We ran rVV10 on Al replacing Sn (Al_{Sn}) in tetragonal perovskite SnTiO3 (P4mm, #99) (10% Al-doped) and found that its lattice constant a is 3.851 Å, its lattice constant c is 4.602 Å, its mean distance from the doped site to its 4 nearest neighbours is 1.818 Å and its change in volume per atom is -0.376 %.
When wurtz-stannite MgCu2SiS4 is calculated with r²SCAN, the lattice constant a is 7.543 Å, the lattice constant b is 6.406 Å and the lattice constant c is 6.170 Å. Experiment gives it a = 7.563, b = 6.448, c = 6.179 Å (single crystal, single-crystal X-ray diffraction, on the paper's own axes).
We ran r²SCAN on Sn replacing Pb (Sn_{Pb}) in Y-Au-Pb compound Y2Au2Pb (P4_2/mnm, #136) (on 1 of 8 sublattice sites) and found that its lattice constant a is 7.978 Å, its lattice constant c is 7.495 Å, its mean distance from the doped site to its 14 nearest neighbours is 3.423 Å and its change in volume per atom is -0.219 %.
We ran r²SCAN on Li replacing Ag (Li_{Ag}) in La-Au-Ag-Ga compound LaAu4AgGa2 (R-3m, #166) (on 1 of 4 sublattice sites) and found that its lattice constant a is 4.472 Å, its lattice constant c is 27.46 Å, its mean distance from the doped site to its 8 nearest neighbours is 2.681 Å and its change in volume per atom is -1.397 %.